[DFT (PBEsol)] ordered Ta₀.₅Nb₀.₅As₀.₂₅P₀.₇₅ [Cm], (010) in-plane biaxial strain of +2.4%: calculated energy gap = 0.0 eV
[DFT (PBEsol)] Ga2O3 [R-3], on the lattice of Al2O3: mean nearest-neighbour distance = 1.843 Å, average Ga-site bond length (6 nearest neighbors) = 1.948 Å
[PET-OMat-S (machine-learned potential)] ordered ZrS₀.₂₅Se₁.₇₅, 2D form, ε_biax = -1.5% in plane: strain energy = 4.416 meV/atom, avg. in-plane σ2D (tension > 0) = -1.184 N/m
[PET-OMat-S (machine-learned potential)] Ti-Nb-Al compound TiNbAl₄ [F222]: E_f = -0.2 eV/atom
[PBE+D3(BJ)] fluorite-type SiO₂: calculated lowest direct bandgap = 2.030 eV; vs expt.: SiO2 (P42/mnm): optical gap = 8.75 eV (single crystal, 290 K, optical absorption threshold)
[DFT (PBEsol)] ordered PbSe₀.₅Te₀.₅ [C2/m], ordered variant in R3̄m: energy relative to the C2/m ordering = -11.56 meV/atom
[DFT (PBEsol)] potassium chromium oxide KCrO₂ [C2/m], (100) in-plane biaxial strain of +1%: magnetization M = 0.0 μB/atom
[PET-MAD-S 1.6 (machine-learned potential)] Lu-Ru compound Lu₃Ru₂ [P6₃/m]: volume per atom = 22 Å^3/atom
[DFT (PBEsol)] barium niobium zirconium oxide Ba₂NbZrO₆ [P4/mmm]: B0 = 173 GPa
[AM05] lead palladium oxide PbPdO₂ [Imma]: N(E) within ~0.4 eV of EF = 0.124 states/eV per atom
[MACE-MPA-0 (machine-learned potential)] Cs2RbF3 [I4/mmm], +1.2% biaxial strain in the (110) plane: volume per atom = 27 Å^3/atom
[DFT (PBEsol)] Al3PAsSb [P3m1], -3% biaxial strain in the (0001) plane: volume per atom = 23 Å^3/atom
[GFN1-xTB (tight binding)] MoSSe [P6̄m2], (0001) biaxial strain, ε∥ = +2%, ε⊥ = 0 (remark: doubtful: it relaxed to a cell whose proportions differ from the given one's by over 8%; without LO-TO splitting): maximum zone-center phonon frequency (no LO-TO splitting) = 377 cm^-1; vs expt.: MoSSe (Janus 2H-type monolayer, P3m1): highest zone-centre phonon = 441 cm⁻¹ (monolayer, 298 K, Raman)
[PBE+D3(BJ)] tungsten rhenium selenide WReSe₄ [P6̄m2]: crystal density = 9.747 g/cm³, mean nearest-neighbour distance = 2.529 Å, cell length a = 3.258 Å, c-axis lattice parameter = 12.71 Å, average W-site bond length (6 nearest neighbors) = 2.532 Å
[DFT (PBE)] indium gallium tin oxide InGaSnO₅ [P2/m] (remark: doubtful): directionally averaged hole effective mass (harmonic mean) = 4.149 mₑ
[DFT (r2SCAN)] strontium aluminum titanium oxide SrAl₂TiO₆ [P4/mmm]: cell length a = 3.663 Å, c-axis lattice parameter = 7.306 Å, crystal density = 4.834 g/cm³, mean nearest-neighbour distance = 1.959 Å